First-principles data

Within TASK, Cd₂PbSeTe₂ (Cm, No. 8) (uniaxial strain ε = +0.75% along [010]) is found to have a calculated band gap of 2.3 eV.
In the lab, unstrained ZnAg2SiS4 (Pc) shows an optical gap of 3.28 eV (at an unstated temperature, by diffuse reflectance spectroscopy). ZnAg₂SiS₄ (I4̄, No. 82) (uniaxially strained by +1.6% along [110], zero transverse strain) was studied in DFT (PBEsol), where its calculated band gap equals 1.5 eV.
Within DFT (r2SCAN), NiPt₂Co (P4/mmm, No. 123) is found to have a calculated band gap of 0.0 eV.
Experiment gives Ga2O3 (β, C2/m) at ambient pressure a band gap of 4.6 eV. Ga₂O₃ (gallium oxide) (R3̄, No. 148) (under 9 GPa) was studied in B1WC, where its calculated band gap equals 4.7 eV.
Within hybrid DFT (HSE06), GaAl3P3Sb (Cm) is found to have a calculated band gap of 1.0 eV.
Within GLLB-SC, HgCa₂F₆ (Immm, No. 71) is found to have a calculated band gap of 6.0 eV.
ordered Zr₀.₇₅Ti₀.₂₅S₂ (R3̄m, No. 166) (under 8 GPa) was studied in r2SCAN+D3(BJ), where its calculated band gap equals 0.0 eV.
Ga₂InBAs₄ (R3m, No. 160) was studied in DFT (r2SCAN), where its calculated band gap equals 0.0 eV.
Within hybrid DFT (HSE06), AcCsSe₂ (P6₃/mmc, No. 194) (lattice parameters set to CsAcS₂ values) is found to have a calculated band gap of 3.1 eV.
Within WC, Ti₂Na₂RbCsO₆ (Amm2, No. 38) (uniaxially strained by +3.6% along [100], zero transverse strain) is found to have a calculated band gap of 3.5 eV.
Within hybrid DFT (HSE06), HgMoO₄ (mercury(II) molybdate) (C2/c, No. 15) (uniaxial strain ε = +1.6% along [100]) is found to have a calculated band gap of 3.4 eV.
Within MN15, ordered FeAl₁.₅Ga₀.₅ (C2, No. 5) (+1% biaxial strain parallel to (001)) is found to have a calculated band gap of 2.0 eV.
TiZrAs (I4/mmm, No. 139) was studied in PBEsol+DMFT, where its calculated band gap equals 0.0 eV.
Al₃Cu₂Pd (P4/mmm, No. 123) was studied in hybrid DFT (HSE06), where its calculated band gap equals 0.0 eV.
Within WC, InAg₂NaCl₆ (R3, No. 146) (-4.5% biaxial strain parallel to (0001)) is found to have a calculated band gap of 1.4 eV.
In₂ZnCu₂Se₃S₂ (Cm, No. 8) was studied in evGW0@r2SCAN, where its calculated band gap equals 0.6 eV.
In experiments on unstrained PbO2 (β, P42/mnm), the optical gap is 1.7 eV. pyrite-type lead dioxide (Pa3̄, No. 205) (+4.5% shear, axes [110] and [001]) was studied in DFT (r2SCAN), where its calculated band gap equals 0.0 eV.
CdCaBaP₂ (Cmc2₁, No. 36) was studied in DFT (PBEsol), where its calculated band gap equals 0.8 eV.
Zn₃BeTe₄ (P4̄3m, No. 215) was studied in hybrid DFT (HSE06), where its calculated band gap equals 2.7 eV.
Within SG4, SrPd2Al3 (P6/mmm) is found to have a calculated band gap of 0.0 eV.
HgCu₂SiS₄ (I4̄2m, No. 121) was studied in evGW0@r2SCAN, where its calculated band gap equals 1.2 eV.
Within HSE12s, Zn₇Se₄S₂Te (Cm, No. 8) (+5.4% shear, axes [001] and [010]) is found to have a calculated band gap of 1.9 eV.
Al₂GaSb₃ (P3m1, No. 156) (under 2 GPa) was studied in SCAN+rVV10, where its calculated band gap equals 0.8 eV.
Cu₂Ni₃Y (P6/mmm, No. 191) (ε_biax = +1.5% in the (0001) plane, all other strains zero) was studied in r2SCAN+rVV10, where its calculated band gap equals 0.0 eV.
AgSr₂P (R3̄m, No. 166) was studied in hybrid DFT (HSE06), where its calculated band gap equals 1.2 eV.
Al₄RhLaSi₂ (P4/mmm, No. 123) was studied in SG4, where its calculated band gap equals 0.0 eV.
two-layer pseudowollastonite (CaSiO3) (C2/c) (+1% biaxial strain in the (001) plane) was studied in DFT (PBEsol), where its calculated band gap equals 4.7 eV.
Within DD-r2SCANH, ZrNaO₃ (C2/m, No. 12) is found to have a calculated band gap of 6.3 eV.
half-Heusler LuNiBi (F-43m) was studied in hybrid DFT (HSE06), where its calculated band gap equals 0.2 eV.
AuCs₅Br₄ (I4/mmm, No. 139) was studied in AM05, where its calculated band gap equals 2.9 eV.
Experiment gives unstrained GaTe (layered, C2/m) a band gap of 1.8 eV (0 K). rock salt gallium telluride (Fm3̄m, No. 225) (+4.5% shear, axes [001] and [110]) was studied in DFT (LDA), where its calculated band gap equals 0.0 eV.
Experimentally, SiC (6-layer polytype, P63mc) at ambient pressure has a band gap of 3.02 eV (an indirect gap, less the exciton's binding energy, at 4.2 K, by photoluminescence). SiC (silicon carbide) (Pnnm, No. 58) (under 3 GPa) was studied in GLLB-SC, where its calculated band gap equals 0.7 eV.